Simulation summary

Ti$_2$ZrZn$_3$ (P4/mmm), in the unit cell of Ti$_2$NbZn$_3$ by DFT (PBEsol) (remark: doubtful) => ρ(300 K) 20 micro-ohm cm
LaNi (R$\bar{3}$m) by PET-OMat-S (machine-learned potential) => formation energy per atom -0.3 eV atom⁻¹ [measured: LaNi (CrB type, Cmcm): formation enthalpy -49.6 kJ/mol, or -0.257 eV/atom]
cubic magnesium stannide by PET-OMAD-S (machine-learned potential) => volume per atom 25 Å^3/atom [measured: volume 25.73 Å³/atom (diffraction)]
Ba2Sr2Bi2O (I4/mmm) by DFT (r2SCAN) => volume per atom 35 Å^3/atom
YTiSe (P4/nmm) by DFT-LDA => density of states within about 0.2 eV of the Fermi energy 1.098 states/eV per atom, spin polarization near the Fermi level -29.00 %, highest spin moment of any atom 0.211 μB
Li$_2$GaScO$_4$ (P2/m) by MACE-MPA-0 (machine-learned potential) => volume per atom 10 Å^3/atom
ordered Ga$_{0.2}$Al$_{0.8}$As (I$\bar{4}$m2) by SCAN => directionally averaged hole effective mass (harmonic mean) 0.231 m_0
ordered LiBa$_{0.5}$Sr$_{0.5}$P (P$\bar{3}$m1) by N12 => elastic tensor component C$_{13}$ 26.92 GPa, elastic tensor component C$_{33}$ 62.69 GPa, elastic tensor component C$_{44}$ 36.42 GPa, ν (Hill average) 0.195, aggregate compressional wave velocity V$_P$ 4.927 km s⁻¹, polycrystalline shear wave velocity 3.032 km s⁻¹
TaZr$_2$Mn (Immm) by MACE-MPA-0 (machine-learned potential) => lowest zone-centre optic mode frequency (negative when imaginary) 50.90 cm-1
lanthanum niobate (I4$_1$/a) by hybrid DFT (HSE06) => cell length a 5.391 angstrom, length of lattice vector c 11.62 angstrom, theoretical density 5.818 g/cm³, mean NN distance 1.963 angstrom [measured: LaNbO4 (monoclinic, C2/c): density 5.906 g/cm³ (powder, X-ray density, XRD unit cell)]
ZrAuGa (F$\bar{4}$3m) by DFT (PBEsol) (remark: doubtful) => mean electronic dielectric constant ε$_∞$ 22.39, lattice thermal conductivity at 300 K, averaged over x, y and z 15.10 W/m·K, average lattice thermal conductivity of the isotopically pure crystal at 300 K 15.29 W/m·K, orientationally averaged refractive index in the long-wavelength limit 4.731
ScCa$_2$BiO$_6$ (R3), sheared by +3.38% between the [0001] and [11$\bar{2}$0] axes by DFT (r2SCAN) => ε$_s$ 16
ZrNbMo (P3m1) by r²SCAN+rVV10 => density of states within about 0.2 eV of the Fermi energy 0.992 states/eV per atom, average Fermi velocity 4.206 10⁵ m/s
2H-tantalum disulfide (P6$_3$/mmc) by r²SCAN+D3(BJ) => volume per atom 19 Å^3/atom [measured: volume 19.18 Å³/atom (diffraction)]
TiMoGeC$_3$ (P3m1), (0001) in-plane biaxial strain of -0.8% by PET-MAD-S 1.6 (machine-learned potential) => lowest zone-centre optic mode frequency (negative when imaginary) 50.70 cm-1
MgRhCu$_2$ (I4/mmm) by DFT (r2SCAN) => basal-plane ρλ 12.14 10⁻¹⁶ Ω m², bulk resistivity × MFP, c direction 8.108 10⁻¹⁶ Ω m²
Ti$_5$Ir (Cmmm) by PET-OMAD-S (machine-learned potential) (remark: without LO-TO splitting) => highest phonon wavenumber at q = 0 (without LO–TO splitting) 274 cm-1
ordered Cd$_{0.4}$Zn$_{0.6}$S$_{0.4}$Te$_{0.6}$ (R3m) by DFT (r2SCAN) => lowest zone-centre optic mode frequency (negative when imaginary) 25.12 cm-1, lattice thermal conductivity at 300 K, averaged over x, y and z 2.677 W/m·K, κ$_{ph}$(300 K) perpendicular to the c axis 2.970 W/m·K, average lattice thermal conductivity of the isotopically pure crystal at 300 K 2.711 W/m·K
Cu3Au-type Ni$_3$Sn, uniaxial strain ε = -0.8% along [001] by HISS (remark: without LO-TO splitting) => highest phonon wavenumber at q = 0 (without LO–TO splitting) 267 cm-1
ordered PtSn$_{0.5}$Si$_{0.5}$S (P2$_1$) by DFT (r2SCAN) => mean nearest-neighbour (NN) distance of silicon for a coordination number of 4 2.383 angstrom, mean nearest-neighbour (NN) distance of tin for a coordination number of 4 2.554 angstrom
ordered In$_{0.25}$Ga$_{0.5}$Al$_{0.25}$Sb (P3m1) by PBEsol+SOC (remark: doubtful: it includes the strain energy of another functional's geometry) => formation energy per atom -0.1 eV atom⁻¹
Ti$_2$WAl (P4/mmm) by DFT (r2SCAN) => volume per atom 16 Å^3/atom
HfCu2 (P6/mmm) by HISS => lowest zone-centre optic mode frequency (negative when imaginary) 114.5 cm-1
Heusler FeCo2Ge (Fm-3m) by LAK => density of states within about 0.2 eV of the Fermi energy 0.146 states/eV per atom, spin polarization near the Fermi level 99.53 %, highest spin moment of any atom 3.131 μB
calcium hexafluorotitanate (Fm$\bar{3}$m) by r²SCAN+rVV10+SOC => formation energy per atom -3.9 eV atom⁻¹
TlYTe$_2$ (R3m), in the unit cell of TlBiTe$_2$ by hybrid DFT (HSE06) => mean NN distance 3.207 angstrom, mean distance between the yttrium site and the 6 closest atoms 3.109 angstrom
AlInGa2N2As2 (Pm), +1.5% biaxial strain in the (001) plane by DFT (PBEsol) => volume per atom 18 Å^3/atom
NbVB8 (C2/m), at 6 GPa by DFT (r2SCAN) => cell length a 5.766 angstrom, unit cell dimension b 5.706 angstrom, length of lattice vector c 5.762 angstrom, theoretical density 4.604 g/cm³, mean NN distance 1.869 angstrom, minimum first-shell distance around V 2.151 angstrom
Cu$_2$HgGeSe$_3$Te (Cm) by DFT (r2SCAN) => density of states within about 0.4 eV of the Fermi energy 0.117 states/eV per atom, frequency of the highest optical mode at Γ in the computed cell 253.8 cm-1
ordered SrSi$_{1.5}$Ge$_{0.5}$O$_5$ (P$\bar{1}$), in the unit cell of Ca$_2$Si$_3$GeO$_{10}$ by hybrid DFT (HSE06) => calculated smallest valence-to-conduction band gap at the same k-point 6.653 eV
AcScSeO$_6$ (P312), in the unit cell of AcScTeO$_6$ by hybrid DFT (HSE06) => calculated band gap 3.7 eV
AgCuCdSnSeS$_3$ (P1), (010) in-plane biaxial strain of +1.5% by r²SCAN+D3(BJ)-ATM => volume per atom 24 Å^3/atom